Simulation summary

Compound	Symmetry	Theory	Result	observed
monoclinic LiCo2FeS4	C2, no. 5	r2SCANh	calculated smallest direct gap 1.62 eV; theoretical density 3.34 g cm⁻³	-
tetragonal LiGeBO4	I-4, no. 82	r²SCAN	theoretical density 3.66 g cm⁻³; energy relative to the most stable decomposition products -10 meV per atom; energy of cohesion 5.51 eV per atom	-
cubic RbIrTcF6	F-43m, no. 216	r²SCAN	calculated bandgap energy 1.9 eV	-
cubic KTl3Cl4	Im-3m, no. 229	r2SCAN+rVV10	formation energy per atom -1.5 eV per atom	-
triclinic Mn2F5	P-1, no. 2	r2SCAN+U	degree of spin polarisation of a current flowing in the best direction 0.0 %; maximum altermagnetic spin splitting 0.00 eV; mean altermagnetic band splitting 0.000 eV; energy of the lowest non-altermagnetic order relative to the lowest altermagnetic order -25.2 meV per magnetic atom	-
RuRh4Ga2As	Pbam	r²SCAN	atomic volume 14 Å^3/atom	-
cubic Rh3Sn2Ge2	I2_13, no. 199	r²SCAN	net magnetic moment μ 0.0 Bohr magnetons per atom	-
LuIrSe3	Pnma	r²SCAN	atomic volume 21 Å^3/atom	-
LaAlF6	Fm-3m	r²SCAN	theoretical density 3.28 g cm⁻³; energy relative to the most stable decomposition products 88 meV per atom; energy of cohesion 5.70 eV per atom	-
triclinic SrMn2O4	P-1, no. 2	r2SCAN+U+rVV10	theoretical density 4.50 g cm⁻³	-
MnGeO3 ilmenite	-	r2SCAN+U+rVV10	atomic volume 10 Å^3/atom	MnGeO3 (Pbca): volume 12.07 Å³/atom (diffraction)
CoNi3Pt4	P4/mmm	r²SCAN	net magnetic moment μ 0.8 Bohr magnetons per atom	-